DFT results

PBE+D3(BJ) gives Nb2Mo2S7Se (space group P3m1) a volume of 18 Å³/atom.
As measured, Cu2ZnSnSe4 (I-42m) has a volume of 22.93 Å³/atom (diffraction). DFT (LDA) gives Cu2ZnSnSe4 (space group I-42m) a volume of 22 Å³/atom.